Computed values

[GLLB-SC] Ba₃MgNb₂O₉ [P3̄m1]: theoretical E_g^dir = 5.392 eV
[HSE06@PBE] Bi₂S₃, sheet: conduction band minimum below the vacuum level = 5.18 eV
[LDA (VWN)] LiBiO3 [R-3c] (remark: doubtful): orientationally averaged effective hole mass (harmonic average) = 2.957 mₑ
[MACE-MPA-0 (machine-learned potential)] Hf₅CN₄ [I4/m]: elastic stiffness c44 = 147.9 GPa, ν_VRH = 0.265, polycrystalline longitudinal sound velocity = 6.130 km s⁻¹, shear sound speed (polycrystalline) = 3.468 km s⁻¹, θ_D from elastic constants = 505.0 K
[MS2] ordered Sn₀.₅Ge₀.₅S [Pmc2₁]: CBM effective mass = 0.33 mₑ
[hybrid DFT (HSE06)] InF₃ [R3̄c]: theoretical E_g^dir = 6.172 eV; vs measured: band gap = 8.2 eV
[DFT (PBEsol)] In5GaSbAs5 [Cm]: mass per unit volume = 5.577 g/cm3, average distance from each atom to its closest neighbor = 2.593 Å, length of lattice vector a = 16.00 Å, unit cell dimension b = 4.296 Å, c = 10.27 Å, conventional unit-cell parameter β = 105.9 deg
[rSCAN] TaV4N5 [R-3m], at 8 GPa: density of electronic states g(E) within roughly 0.2 eV on either side of the Fermi level = 0.725 states/eV per atom
[SevenNet-0 (machine-learned potential)] Fe₂CoPt [P6̄m2]: incompressibility = 265 GPa
[DFT (PBE)] CrNiTe₂ [P3̄m1], [112̄0] axis strained by +3%, remaining dimensions unchanged: magnetization M = 0.68 μ_B/atom
[DFT (LDA)] TaNb₅N₆ [P6̄2m], (0001)-plane biaxial strain: +0.8%: density of electronic states g(E) within roughly 0.4 eV on either side of the Fermi level = 0.220 states/eV per atom, ΔE vs. the undeformed cell = 2.964 meV per atom, average in-plane normal stress (+ tensile, − compressive) = 5.827 GPa
[HSE06@PBE] trigonal SbI₃, (0001)-plane biaxial strain: +1%: theoretical E_g = 2.56 eV; vs measured: unstrained SbI3 (R-3): band gap = 2.2 eV
[PBE+U] thortveitite-type Cd₂As₂O₇: theoretical E_g = 1.54 eV
[DFT (r2SCAN)] Ti₂Ni₂Cu₂Al₉ [P3m1]: theoretical E_g = 0.00 eV
[GFN1-xTB (tight binding)] ordered MoS₁.₂₅Se₀.₇₅ [P3m1], (0001)-plane biaxial strain: +1% (remark: doubtful: it relaxed to a cell whose proportions differ from the given one's by over 8%): theoretical E_g = 0.00 eV
[DFT (PBEsol)] TiO₂ [P3₁21], (0001)-plane biaxial strain: +1%: ε_zz (z normal to the (0001) plane) = -1.319 %
[DFT (PBE)] CdAl₂Se₄ [Fd3̄m]: mass per unit volume = 4.857 g/cm3, average distance from each atom to its closest neighbor = 2.604 Å, length of lattice vector a = 10.97 Å, average of the 6 shortest interatomic distances from the Al site = 2.598 Å; vs measured: density = 5.13 g/cm³ (spinel, high-pressure phase, made at 4.5 GPa and 400 C, X-ray density), a = 10.77 Å (spinel, metastable high-pressure phase)
[BLYP] Sn₃HfF₁₀ [Pmmm]: CBM effective mass = 0.45 mₑ
[DFT (PBEsol)] Pb3CdSSe3 [R3m], -1% biaxial strain in the (0001) plane: orientationally averaged effective hole mass (harmonic average) = 0.206 mₑ, ΔE vs. the undeformed cell = 1.386 meV per atom, average in-plane normal stress (+ tensile, − compressive) = -0.816 GPa
[rev-vdW-DF2] hexagonal BN, sheared by +1.8% between the [11̄00] and [112̄0] axes: theoretical E_g^dir = 3.526 eV; vs measured: BN (hexagonal (h-BN), P63/mmc): smallest direct gap = 6.4 eV (film, 300 K, photocurrent spectroscopy)
[rSCAN] KMgBiH₆ [P3m1]: theoretical E_g^dir = 3.248 eV
[PET-OMAD-S (machine-learned potential)] HfTi₂W₃N₆ [P3m1], (0001)-plane biaxial strain: -2%: cell volume per atom = 9.8 Å³/atom
[PBE0@PBE] ordered Sr₀.₅Ba₀.₅HfO₃ [P4/mmm], (110)-plane biaxial strain: +0.8%: theoretical E_g^dir = 6.281 eV
[DFT (LDA)] SnSi₅ [I4̄m2]: minimum optical phonon frequency ω_min at the Γ point (imaginary modes negative) = 88.87 cm⁻¹
[DFT (PBEsol)] ZrO₂ [Pbcn] (remark: doubtful: it relaxed to a cell whose proportions differ from the given one's by over 8%): cell volume per atom = 11.2 Å³/atom; vs measured: ZrO2 (P21/c): volume = 11.88 Å³/atom (diffraction)
[PET-OMat-S (machine-learned potential)] ordered MoAs₀.₇₅P₀.₂₅ [C2], (100)-plane biaxial strain: +0.5%: cell volume per atom = 16.0 Å³/atom
[PET-MAD-S 1.6 (machine-learned potential)] HfTiRu2O8 [P2/m]: minimum optical phonon frequency ω_min at the Γ point (imaginary modes negative) = -142.0 cm⁻¹
[DFT (PBE)] Ge₂N₂O [Cmc2₁], (001)-plane biaxial strain: +2%: ΔE vs. the undeformed cell = 6.316 meV per atom, average in-plane normal stress (+ tensile, − compressive) = 3.919 GPa
[RPBE] BaCu2As2 [I4/mmm]: cell volume per atom = 22.0 Å³/atom
[revPBE] ordered Na₀.₅Li₀.₅NbO₃ [R3], (112̄0)-plane biaxial strain: +1.6%: theoretical E_g = 3.03 eV
[DFT (PBEsol)] BAl₃N₄ [C2/m]: mass per unit volume = 3.266 g/cm3, average distance from each atom to its closest neighbor = 1.704 Å, length of lattice vector a = 10.72 Å, unit cell dimension b = 2.960 Å, c = 10.87 Å, conventional unit-cell parameter β = 119.4 deg
[DFT (LDA)] In2Si2O7 [C2/m], +3% biaxial strain in the (100) plane: CBM effective mass = 0.35 mₑ